According to PET-OMat (a learned potential that was trained on PBE), at its own relaxed structure and not DFT's, cerussite (PbCO₃) has a volume of 14 Å³/atom. Experiment gives it a volume of 13.50 Å³/atom (diffraction).
At the r²SCAN0 level, LiV₃O₈ (P2₁/m) shows a volume of 11 Å³/atom. In the lab, LiV3O8 (P21/m) shows a volume of 11.48 Å³/atom (diffraction).
At the r²SCAN+D4 level, triclinic Ag₂Mo₂O₇ shows a volume of 13 Å³/atom. When it is measured, the volume is 13.37 Å³/atom (diffraction).
According to LAK, C15 ZrV₂ has a volume of 18 Å³/atom. When it is measured, the volume is 17.01 Å³/atom (diffraction).
At the r²SCAN+D3 level, defect chalcopyrite HgGa₂S₄ shows a volume of 22 Å³/atom. In experiments on HgGa2S4 (I-4), the volume is 22.21 Å³/atom (diffraction).
According to rev-vdW-DF2, Rb₂CuVS₄ (Fddd) has a volume of 26 Å³/atom. In the lab, Rb2CuVS4 (Fddd) shows a volume of 26.55 Å³/atom (293 K, diffraction).
According to vdW-DF2, Ca₂Fe₂O₅ (Pnma) has a volume of 13 Å³/atom. Experimentally, it has a volume of 12.46 Å³/atom (diffraction).
At the revPBE level, phenacite-type Li₂WO₄ shows a volume of 15 Å³/atom. Experimentally, it has a volume of 13.61 Å³/atom (diffraction).